Computed values

| crystal | symmetry | system | functional | remark | calculated smallest direct gap [eV] | lab value |
|---|---|---|---|---|---|---|
| Sb2Se3 | Pnma | uniaxially strained by +1.5% along [010], zero transverse strain | PBE+D3(BJ) | - | 0.806 | unstrained Sb2Se3 (orthorhombic, Pnma): smallest direct gap 1.17 eV (298 K) |
| β-Ga2O3 | C2/m | applied [001]–[010] shear of +2.25% | PBEsol | - | 2.235 | unstrained Ga2O3 (β, C2/m): smallest direct gap 4.9 eV (ARPES) |
| Al2O3 | R3m | -1.2% uniaxial strain along [0001] | GLLB-SC | - | 7.343 | unstrained Al2O3 (hR10, R-3c): band gap 8.7 eV (ceramic, >99% purity) |
| InCsSe | Cmcm | - | PBE0 | - | 1.307 | - |
| ordered In0.25Ga0.25Al0.5N | P3m1 | +2% equibiaxial strain in (0001) | PBE+D3 | - | 1.211 | - |
| Ge3N4 | I-43d | - | PBE | - | 1.532 | - |
| ordered CdS0.625Se0.375 | Pm | -0.5% axial strain in the [001] direction | HSE06@PBE | - | 1.792 | - |
| InGaS2 | P-6m2 | +3% uniaxial strain along [0001], other dimensions held | PBE+D3 | - | 1.105 | - |
| SnI4 | P2/c | - | PBEsol+D3(BJ) | doubtful: the gap is so narrow that the bands may be crossed or inverted | 0.249 | SnI4 (Pa-3): optical gap 2.6 eV (film, UV-vis absorption) |
| Lu2La2N3F3 | Pm | +2% equibiaxial strain in (001) | HSEsol | - | 3.037 | - |
| ZrSi4GeN8 | I-4 | - | GFN1-xTB (tight binding) | - | 2.094 | - |
| GaLi3O3 | R32 | - | PBEsol | - | 2.200 | - |
| Sc2Ge2Te5 | P-3m1 | +2.4% biaxial strain in the (0001) plane, other dimensions held | HSE06 | - | 1.126 | - |
| rutile SnO2 | P42/mnm | +0.5% biaxial strain in the (001) plane | LDA | - | 0.551 | SnO2 (P42/mnm): band gap 3.6 eV (n-type) |
| Na3Cl2I | P-3m1 | +2.4% equibiaxial strain in (0001) | GW (G₀W₀@LDA) | - | 5.166 | - |
| SnSi2Ge3 | I-4m2 | - | r²SCAN | - | 0.417 | - |
| ScGeBi3Se7 | P3m1 | - | HSEsol | - | 1.065 | - |
| ScYN2 | P4/mmm | uniaxially strained by -4.5% along [100], zero transverse strain | HSE06 | doubtful: the step to a band edge, which was taken from another method's bands, may not hold here | 0.738 | - |
| Zn3LuPAs2 | P-6m2 | +0.5% axial strain in the [0001] direction | PBEsol+U | - | 1.044 | - |
| ordered Ga1.5Al1.5AsN2 | Cm | - | HSE06@PBE | - | 2.889 | - |
| Na6SbBi | P-6m2 | +1% axial strain in the [0001] direction | PBE0 | - | 1.170 | - |
| NiNa2O2 | Immm | +3% axial strain in the [100] direction | B3LYP | - | 3.902 | - |
| rock-salt CaS | Fm-3m | at 6 GPa | PBE+D3 | - | 3.016 | CaS (NaCl structure, Fm-3m) at ambient pressure: smallest direct gap 5.34 eV (2 K, at X) |
| ordered In0.4Ga0.2Al0.4P | Cm | -3% equibiaxial strain in (010) | WC | - | 1.658 | - |